Task: estimate the DFT-r2SCAN result for defect chalcopyrite Al2CdSe4 (+1.6% isotropic strain within the (001) plane) (remark: doubtful).
Answer: hole effective mass m_h* harmonically averaged over directions 1.270 m0

Task: estimate the DFT-PBEsol result for Zn3Hg5S8 [Pm].
Answer: average volume per atom 22.9 Å³/atom

Task: estimate the PET-MAD-S 1.6+D3(BJ) (machine-learned potential) result for C2H6Cl2SO [P2_1, No. 4] (at 2 GPa).
Answer: frequency of the lowest Γ-point optical mode (negative values denote imaginary frequencies) 42.23 cm^-1

Task: estimate the DFT-HSE06 result for CsErSe2 [R-3m, No. 166] (lattice parameters set to CsErS2 values).
Answer: magnetic moment per atom 0.75 Bohr magnetons per atom

Q: What does DFT (LDA) give for La2TaN3O [Immm] (remark: doubtful: the gap is so narrow that the bands may be crossed or inverted)?
A: The theoretical E_g (direct) is 0.079 eV.

Task: estimate the HSE12s result for Ti3Sn [Pm-3m] (-1.6% biaxial strain in the (001) plane) (remark: doubtful: the average over energy may be far from the value at the Fermi level itself, and can even change the other way).
Answer: average DOS within approximately ±0.2 eV of the Fermi level 0.801 states/eV per atom

Q: What does rSCAN give for KNbO3 [P4mm, No. 99]?
A: The theoretical VBM–CBM gap is 2.02 eV.

Q: What does MACE-MPA-0 (machine-learned potential) give for O3RuSb [Pm-3m, No. 221]?
A: The formation energy from the elements is -0.67 eV/atom.

Task: estimate the DFT-PBEsol result for As4Ga4InP [R3m, No. 160] (at 2 GPa).
Answer: theoretical VBM–CBM gap 0.20 eV

Task: estimate the DD-RSH-CAM result for C2H6Hg2O6S2 [C2/c, No. 15] (at 6 GPa).
Answer: theoretical VBM–CBM gap 5.60 eV

Q: What does HLE17 give for AgAlPtSc [F-43m, No. 216]?
A: The average DOS within approximately ±0.2 eV of the Fermi level is 0.602 states/eV per atom and the mean Fermi speed is 4.779 10⁵ m/s.

Q: What does LAK give for CsPbI3 [Cmcm]?
A: The formation energy from the elements is -1.40 eV/atom.
Measurements on CsPbI3 (Pnma) find a formation enthalpy of -538.9 kJ/mol (solution calorimetry in DMSO).

Task: estimate the DFT-r2SCAN result for monoclinic AlNbO4 (+1.5% strain along the [010] axis, no transverse cell relaxation) (remark: doubtful).
Answer: hole effective mass m_h* harmonically averaged over directions 3.080 m0

Q: What does DD-PBE0 give for C3H7PO2 [P-1, No. 2] (at 2 GPa)?
A: The theoretical E_g (direct) is 7.160 eV.

Q: What does DFT-r2SCAN give for CuIrMo4TaW [Pmm2, No. 25]?
A: The distance from copper to the furthest atom in its first coordination sphere is 2.802 Å.

Q: What does MACE-MPA-0 (machine-learned potential) give for Co5NiPt4 [Pmmm, No. 47]?
A: The average volume per atom is 13.1 Å³/atom.